DFT results

compound & space group & system & lab value & method & remark & result \\
\hline
Ru2Si & Pnma & - & - & DFT (r2SCAN) & - & density of states within about 0.4 eV of the Fermi energy 0.736 states/eV per atom \\
TaCuAl10 & R-3 & - & - & DFT (r2SCAN) & - & density of states within about 0.4 eV of the Fermi energy 0.402 states/eV per atom \\
Ta2Nb2VMoN6 & P-6 & +3% uniaxial strain along [0001], other dimensions held & - & DFT (PBE) & - & density of states within about 0.4 eV of the Fermi energy 0.380 states/eV per atom \\
ReMoS4 & P-3m1 & - & - & DFT (PBE) & - & density of states within about 0.4 eV of the Fermi energy 0.463 states/eV per atom \\
CaMg4Y & P-6m2 & - & - & WC & - & density of states within about 0.4 eV of the Fermi energy 0.828 states/eV per atom \\
Fe14CoNi & Cmmm & +2% biaxial strain in the (001) plane & - & DFT (PBE) & - & density of states within about 0.4 eV of the Fermi energy 0.794 states/eV per atom; near-EF spin polarization -6.20 %; largest local spin magnetic moment μ_spin 2.591 μ_B \\
Ti4Nb3Al9 & P4/mmm & -1% biaxial strain in the (001) plane & - & revTPSS & - & density of states within about 0.4 eV of the Fermi energy 0.616 states/eV per atom; mean biaxial stress (tension positive) -2.368 GPa \\
TiCrAlC & P-6m2 & P3m1 order with 0% unlike pairs & - & DFT (PBEsol) & - & density of states within about 0.4 eV of the Fermi energy 0.598 states/eV per atom; energy relative to the ordered P63mc structure 32.83 meV atom⁻¹ \\
delta-molybdenum mononitride & P6_3mc & +0.75% biaxial strain in the (0001) plane & - & rev-vdW-DF2 & - & density of states within about 0.4 eV of the Fermi energy 0.386 states/eV per atom \\
Mo5B6 & Cmmm & +2% biaxial strain in the (010) plane & - & DFT (PBEsol) & - & density of states within about 0.4 eV of the Fermi energy 0.427 states/eV per atom; E(ε) − E(0) 14.32 meV atom⁻¹; mean biaxial stress (tension positive) 11.29 GPa \\
PbSiCSn & P3m1 & at 4.5 GPa & - & rev-vdW-DF2 & - & density of states within about 0.4 eV of the Fermi energy 0.341 states/eV per atom \\
C14 Laves phase TiFe2 & - & -4.5% biaxial strain in the (0001) plane, other dimensions held & TiFe2 (P63/mmc): ordered moment 1.4 μB (for Fe, the largest, on the 6h site, at 4 K) & LAK & doubtful & density of states within about 0.4 eV of the Fermi energy 0.596 states/eV per atom; near-EF spin polarization -3.12 %; largest local spin magnetic moment μ_spin 2.199 μ_B \\
MoReS2Se2 & P3m1 & - & - & PBE+D3(BJ) & - & density of states within about 0.4 eV of the Fermi energy 0.452 states/eV per atom; near-EF spin polarization 10.67 %; largest local spin magnetic moment μ_spin 0.479 μ_B \\
HfW3Mo2N6 & C2/m & at 4 GPa & - & DFT (PBE) & - & density of states within about 0.4 eV of the Fermi energy 0.372 states/eV per atom \\
HfWO4 & Pmn2_1 & - & - & DFT (PBE) & - & density of states within about 0.4 eV of the Fermi energy 0.347 states/eV per atom \\
Pd3Ni5Si8 & Pm & +3% biaxial strain in the (010) plane, other dimensions held & - & DFT (PBE) & - & density of states within about 0.4 eV of the Fermi energy 0.331 states/eV per atom; E(ε) − E(0) 22.72 meV atom⁻¹; mean biaxial stress (tension positive) 8.500 GPa \\